Computed values

compound; symmetry; theory; remark; volume [Å³/atom]; experiment
B2 NiAl; Pm-3m; EAM (force field); -; 11.4; volume = 11.96 Å³/atom (diffraction)
PbHg2Sn2S5; I4/mmm; r²SCAN+rVV10; doubtful: the cell's symmetry or starting geometry may have kept it from a lower structure; 23.2; -
delafossite AgInO2; R-3m; DFT-PBEsol; -; 14.6; volume = 14.63 Å³/atom (diffraction)
Cd2HgCl6; C2/m; PBE+D3(BJ); -; 25.4; -
Na1 O3 Pd2; R-3m; MACE-MPA-0 (machine-learned potential); -; 15.2; -
As4 B3 Ga1; P-43m; DFT-PBE; -; 16.2; -
Al1 B3 Ga1 N2 P3; Cm; DFT (LDA); -; 11.8; -
HfSiC2; P3m1; DFT-PBEsol; -; 13.0; -
B1 N1; P-6m2; r²SCAN+rVV10; -; 8.7; B1 N1 (F-43m): volume = 5.91 Å³/atom (diffraction)
Al1 O3 Y1; R-3c; WC; -; 10.1; Al1 O3 Y1 (P63/mmc): volume = 12.34 Å³/atom (diffraction)
Al3 In1 P4; P-43m; GFN1-xTB (tight binding); -; 22.6; -
Fe3NiSbAs7; Pm; DFT-PBE; -; 16.2; -
Ge1 Si5; Imm2; PET-MAD-S 1.6 (machine-learned potential); -; 20.6; -
As3 Ga2 In2 P1; R3m; DFT (LDA); -; 24.1; -
MgPb; R-3m; DFT-PBE; -; 26.9; -
As1 Ba2 P2 Pd4 Sb1; I4mm; DFT-PBE; -; 22.9; -
Cr1 O6 Sr2 W1; P4/mmm; DFT (LDA); -; 11.6; -
Be1 S2 Zn1; R3m; DFT-PBEsol; -; 16.7; -
C1 Si3; R3m; Tersoff (force field); -; 14.5; -
Ga1 N4 Sc1 Y2; Cm; DFT (r2SCAN); -; 12.8; -
Sn3PbS4; Pm-3m; PET-OMat-S (machine-learned potential); -; 25.5; -
Hf1 P1; Fm-3m; DFT-PBE; -; 18.0; -
Si1 Ti1; Cmmm; PET-OMat-S (machine-learned potential); -; 14.6; -
Co2 Nb2 Ni1 Pt1 Si4; C222; DFT-PBEsol; -; 13.2; -
Pt1 S2; P-3m1; PBE+D3(BJ); -; 17.3; volume = 18.26 Å³/atom (diffraction)
Mo1 Nb1 S4; Cm; r²SCAN+D3(BJ); -; 18.5; -
C4 Ge1 Si2 Sn1; Pm; PET-OMat-S (machine-learned potential); -; 12.3; -
Al1 Mo1 Si1; P3212; DFT (r2SCAN); -; 14.2; -
As2 Li1 Sn2; R-3m; DFT-PBEsol; -; 22.8; -
LiCuS; P63/mmc; DFT-PBE; -; 15.2; -
CaMgF4; I41md; LAK; -; 13.3; -
Co2 Hf1 Si2; I4/mmm; MACE-MPA-0 (machine-learned potential); -; 13.5; -